Simulation summary

crystal & symmetry & case & theory & remark & result & expt. \\
\hline
Sn3Ge3SeSTe4 & Cm & - & optPBE-vdW & - & volume 29.8 Å³/atom & - \\
YCuTe$_{2}$ & Cm, monoclinic & - & DFT-r2SCAN & - & calculated band gap 0.83 eV & YCuTe2 (low-temperature trigonal, P-3m1): band gap = 0.6 eV (ceramic) \\
CoCuPd$_{8}$ & Cmmm, orthorhombic & - & DFT-r2SCAN & without LO-TO splitting & highest zone-center phonon 236 cm-1 & - \\
delafossite ScCuO$_{2}$ & R$\bar{3}$m, rhombohedral & - & SevenNet-0 (machine-learned potential) & - & formation energy -2.41 eV/atom & - \\
ordered Sc$_{0.25}$Al$_{0.75}$N & Amm2, orthorhombic & at 4 GPa & MACE-MPA-0 (machine-learned potential) & - & volume 11.4 Å³/atom & - \\
Hf$_{4}$ZnAlC$_{2}$ & P$\bar{6}$m2, hexagonal & - & DFT-PBEsol & - & volume 16.1 Å³/atom & - \\
Cs$_{2}$GeCl$_{6}$ & Fm$\bar{3}$m, cubic & - & HSE06+BSE & - & binding energy of the lowest direct exciton 1.627 eV; energy of the lowest bright exciton 2.632 eV & - \\
Pb$_{2}$AlNbO$_{6}$ & Pmm2, orthorhombic & - & DFT (LDA) & doubtful: it includes the strain energy of another functional's geometry & formation energy -2.64 eV/atom & - \\
TaNbO2Br4I2 & Cm & +1.6% uniaxial strain along [001] & r2SCAN+rVV10 & - & energy relative to the unstrained cell 0.397 meV/atom; uniaxial stress, positive in tension 0.283 GPa & - \\
MoSTe & F$\bar{4}$3m, cubic & - & DFT-r2SCAN & - & density of states within about 0.4 eV of the Fermi level 0.662 states/eV per atom & - \\
In4P2NSb & P3m1 & - & PET-OMat-S (machine-learned potential) & without LO-TO splitting & highest zone-center phonon 476 cm-1 & - \\
blue gold (AuIn$_{2}$) & - & -0.75% uniaxial strain along [110] & SOGGA11 & - & volume 24.0 Å³/atom & unstrained AuIn2 (Fm-3m): volume = 22.91 Å³/atom (diffraction) \\
Cs2Ga2Bi2O & C2/m & - & SCAN+rVV10 & - & formation energy -0.77 eV/atom & - \\
TaW$_{3}$CN$_{3}$ & P3m1, trigonal & - & DFT-HSE06 & - & volume 12.2 Å³/atom & - \\
V2Nb3N5 & P-6m2 & on the lattice of Ta2Nb3N5 & LDA (VWN) & - & density of states within about 0.2 eV of the Fermi level 0.174 states/eV per atom & - \\
chalcopyrite AgInTe$_{2}$ & - & - & OFR2 & - & volume 33.1 Å³/atom & volume = 33.02 Å³/atom (diffraction) \\